Simulation summary

| formula | space group | system | functional | remark | average volume per atom [Å^3/atom] | measured |
|---|---|---|---|---|---|---|
| TaSn3S2Se6 | P3m1 | at 1.5 GPa | rev-vdW-DF2 | - | 23.4 | - |
| barium gold hafnium selenide (BaAu<sub>2</sub>HfSe<sub>4</sub>) | I222, #23 | - | DFT-HSE06 | - | 29.5 | - |
| UCdO4 | R-3m | +1.5% biaxial strain in the (0001) plane | DFT-r2SCAN | - | 12.7 | unstrained UCdO4 (Cmmm): volume = 14.09 Å³/atom (diffraction) |
| Ga4AlP5 | R3m | +1.6% biaxial strain in the (0001) plane | PET-OMAD-S+D3(BJ) (machine-learned potential) | - | 20.1 | - |
| CrMo7 | P4/mmm | - | DFT-r2SCAN | - | 15.2 | - |
| Nb-Al-Co compound NbAlCo<sub>2</sub> | Amm2, #38 | - | PET-OMat-S (machine-learned potential) | - | 13.3 | - |
| bismuth sulfide (Bi<sub>3</sub>S<sub>4</sub>) | R-3m, #166 | - | DFT (LDA) | - | 24.7 | - |
| cesium rubidium oxide (CsRbO<sub>2</sub>) | C2/c, #15 | - | DFT (LDA) | - | 21.8 | - |
| V-Al compound VAl<sub>4</sub> | I4/m, #87 | - | DFT (LDA) | - | 14.5 | - |
| gamma-Ge<sub>3</sub>N<sub>4</sub> | - | -2.4% biaxial strain in the (110) plane | PET-OMAD-S (machine-learned potential) | - | 9.6 | - |
| tantalum antimonide (Ta<sub>5</sub>Sb) | Cmmm, #65 | - | DFT-PBEsol | - | 18.0 | - |
| Sn6SiGe3 | Imm2 | at 2 GPa | DFT-r2SCAN | - | 28.7 | - |
| Bi2InSe4Cl | C2/m | - | vdW-DF3-opt2 | - | 26.2 | - |
| Fe-Al compound Fe<sub>3</sub>Al | I4/mmm, #139 | - | EAM (force field) | - | 12.5 | - |
| bismuth iron oxide (BiFeO<sub>3</sub>) | R-3c, #167 | - | DFT-r2SCAN | - | 12.0 | BiFeO3 (R3c): volume = 12.36 Å³/atom (296 K, diffraction) |
| yttrium scandium antimonide (Y<sub>4</sub>ScSb<sub>5</sub>) | I4/m, #87 | - | DFT-r2SCAN | - | 29.1 | - |
| Mg<sub>6</sub>Se<sub>5</sub>S | P-62m, #189 | - | DFT-r2SCAN | - | 20.0 | - |
| C<sub>6</sub>H<sub>8</sub>N<sub>2</sub>O<sub>2</sub> | P2<sub>1</sub>/c, #14 | - | PET-OMat-S+D3(BJ) (machine-learned potential) | doubtful: it relaxed to a cell whose proportions differ from the given one's by over 8% | 8.7 | volume = 9.13 Å³/atom (100 K, diffraction) |
| CuInSb | I4mm | - | MACE-MPA-0 (machine-learned potential) | - | 22.1 | - |
| orthorhombic ZnGeN2 | Pna21 | +1% uniaxial strain along [001] | DFT-r2SCAN | - | 11.5 | unstrained ZnGeN2 (Pna21): volume = 11.40 Å³/atom (diffraction) |
| indium zinc nitride (In<sub>2</sub>ZnN) | Cmcm, #63 | - | DFT-r2SCAN | - | 16.9 | - |
| Pb<sub>4</sub>P<sub>5</sub>N<sub>3</sub> | R3, #146 | - | OFR2 | - | 20.9 | - |
| RbReO3Cl | P21/m | - | DFT-r2SCAN | - | 21.1 | - |
| Sc-Co-Ag compound Sc<sub>3</sub>CoAg<sub>2</sub> | Cmmm, #65 | +2.4% biaxial strain in the (001) plane | HISS | - | 18.8 | - |